Task: estimate the DFT-r2SCAN result for Au substituting for Si (next to 6 Co and 3 Ti) in TiCoSi (P-62m) (11.1% Au).
Answer: lattice constant a 5.963 Å, lattice constant c 3.798 Å, mean distance from the doped site to its 9 nearest neighbours 2.549 Å and change in volume per atom 2.265 %

Task: estimate the DFT-PBEsol result for zinc at the palladium position in cubic Cu4 Er1 Pd1 (F-43m) (substituted fraction x = 1/4).
Answer: lattice constant a 6.956 Å, mean distance from the doped site to its 16 nearest neighbours 2.914 Å and change in volume per atom 0.082 %

Task: estimate the DFT-PBEsol result for monoclinic Fe3 Mn1 Ni4 (P2/m).
Answer: lattice constant a 4.314 Å, lattice constant b 2.463 Å and lattice constant c 8.199 Å

Q: What does DFT-PBEsol give for monoclinic Ag2 In1 Sr2 (C2/c)?
A: The lattice constant a is 10.55 Å, the lattice constant b is 6.093 Å, the lattice constant c is 8.734 Å, the density is 6.159 g/cm³, the mean distance to the nearest neighbour is 3.005 Å and the β of the conventional cell is 103.7 °.

Q: What does DFT-PBEsol give for a (110) film of Ti2MoMn3 (about 8 Å thick)?
A: The lattice constant a is 4.162 Å, the lattice constant b is 8.834 Å, the mean distance to the nearest neighbour is 2.491 Å and the height between the outermost atoms is 6.336 Å.

Task: estimate the DFT-r2SCAN result for manganese at the silver position in tetragonal Ag1 Ba1 F1 Te1 (P4/nmm) (substituted fraction x = 1/8).
Answer: lattice constant a 4.555 Å, lattice constant c 9.644 Å, mean distance from the doped site to its 8 nearest neighbours 3.040 Å and change in volume per atom -0.252 %

Q: What does rev-vdW-DF2 give for hexagonal ordered InTe0.5Se0.5 (P-6m2)?
A: The lattice constant a is 4.216 Å and the lattice constant c is 17.07 Å.

Q: What does DFT-HSE06 give for monoclinic ordered InP0.5Sb0.5 (C2)?
A: The lattice constant a is 13.85 Å, the lattice constant b is 6.208 Å, the lattice constant c is 8.814 Å, the density is 5.293 g/cm³, the mean distance to the nearest neighbour is 2.629 Å and the β of the conventional cell is 108.3 °.

Task: estimate the DFT-r2SCAN result for Ba substituting for K (site 2 of 2) in K2Li4AsSb (Pmm2) (1 in 8).
Answer: lattice constant a 4.622 Å, mean distance from the doped site to its 12 nearest neighbours 3.632 Å and change in volume per atom 0.658 %

Q: What does DFT-r2SCAN give for rhombohedral Be3 Cd1 S7 Zn3 (R3m)?
A: The lattice constant a is 3.689 Å and the lattice constant c is 64.43 Å.

Q: What does DFT-r2SCAN give for niobium at the scandium position in orthorhombic In3 Sc2 Zn3 (Pmmm) (dopant: Nb, 12.5%)?
A: The lattice constant a is 4.235 Å, the lattice constant b is 4.258 Å, the lattice constant c is 8.446 Å, the mean distance from the doped site to its 12 nearest neighbours is 2.962 Å and the change in volume per atom is -1.356 %.

Q: What does DFT-r2SCAN give for Sn substituting for Si in 2H-SiC (P63mc) (1 in 24)?
A: The lattice constant a is 3.094 Å, the lattice constant c is 5.081 Å, the mean distance from the doped site to its 4 nearest neighbours is 2.097 Å and the change in volume per atom is 1.978 %.

Task: estimate the DFT-r2SCAN result for lithium at the magnesium position in tetragonal Cu1 In4 Mg1 (I4/mcm) (substituted fraction x = 1/4).
Answer: lattice constant a 6.863 Å, lattice constant c 11.14 Å, mean distance from the doped site to its 10 nearest neighbours 2.924 Å and change in volume per atom -1.444 %

Task: estimate the DFT-PBEsol result for a (11-20)-oriented film of Ag2 Al1 Ba1 (thickness ≈ 11 Å, indices referred to the ordered cell).
Answer: lattice constant a 6.316 Å, lattice constant b 7.793 Å, mean distance to the nearest neighbour 2.830 Å and height between the outermost atoms 9.301 Å

Task: estimate the DFT-r2SCAN result for orthorhombic Co1 Y3 (Pnma).
Answer: lattice constant a 6.935 Å, lattice constant b 9.508 Å, lattice constant c 6.314 Å, density 5.195 g/cm³, mean distance to the nearest neighbour 2.686 Å and shortest distance between two atoms 2.622 Å
In experiments on it, a = 7.024, b = 9.429, c = 6.358 Å (single crystal, 180 K, single-crystal neutron diffraction, on the paper's own axes).

Q: What does DFT-r2SCAN give for FeCo2Ni2 (R3m)?
A: The lattice constant a is 2.472 Å, the lattice constant c is 30.84 Å, the density is 8.888 g/cm³, the mean distance to the nearest neighbour is 2.472 Å and the shortest distance between two atoms is 2.472 Å.

Task: estimate the DFT-r2SCAN result for zinc at the manganese position in tetragonal Al2 Co1 Ir2 Mn1 Ti2 (P-4m2) (substituted fraction x = 1/4) (remark: doubtful).
Answer: lattice constant a 4.262 Å, lattice constant c 6.005 Å, mean distance from the doped site to its 8 nearest neighbours 2.636 Å and change in volume per atom 1.451 %

Q: What does DFT-r2SCAN give for tetragonal Ag2 Au2 Mg2 Sc1 Zr1 (P-4m2)?
A: The lattice constant a is 4.733 Å and the lattice constant c is 6.662 Å.

Q: What does DFT-r2SCAN give for iron at the molybdenum position in hexagonal molybdenum disilicide (substituted fraction x = 1/9)?
A: The lattice constant a is 4.571 Å, the lattice constant c is 6.551 Å, the mean distance from the doped site to its 10 nearest neighbours is 2.578 Å and the change in volume per atom is -0.816 %.

Q: What does DFT-r2SCAN give for TaSn2 (I4/mcm)?
A: The lattice constant a is 6.942 Å, the lattice constant c is 5.552 Å, the density is 10.38 g/cm³, the mean distance to the nearest neighbour is 2.896 Å and the mean distance from Ta to its 10 nearest neighbours is 2.920 Å.

Task: estimate the DFT-r2SCAN result for orthorhombic ordered In0.6Al0.4P0.2As0.8 (Imm2).
Answer: lattice constant a 4.153 Å, lattice constant b 4.164 Å and lattice constant c 29.51 Å

Q: What does DFT-r2SCAN give for gold at the palladium position in tetragonal Ba1 Ge2 Pd1 Rh1 (I-4m2) (substituted fraction x = 1/5)?
A: The lattice constant a is 4.269 Å, the lattice constant c is 12.13 Å, the mean distance from the doped site to its 4 nearest neighbours is 2.528 Å and the change in volume per atom is 0.318 %.

Task: estimate the DFT-r2SCAN result for triclinic Bi2 Sb3 Te1 Y6 (P-1).
Answer: lattice constant a 4.412 Å, lattice constant b 8.834 Å and lattice constant c 9.867 Å

Q: What does r²SCAN+D3(BJ) give for S substituting for Se (next to 2 Pt and 1 Sn) in SnPtSe4 (C2/m) (1 in 24)?
A: The lattice constant a is 11.78 Å, the lattice constant b is 3.766 Å, the lattice constant c is 6.494 Å, the mean distance from the doped site to its 3 nearest neighbours is 2.474 Å and the change in volume per atom is -0.441 %.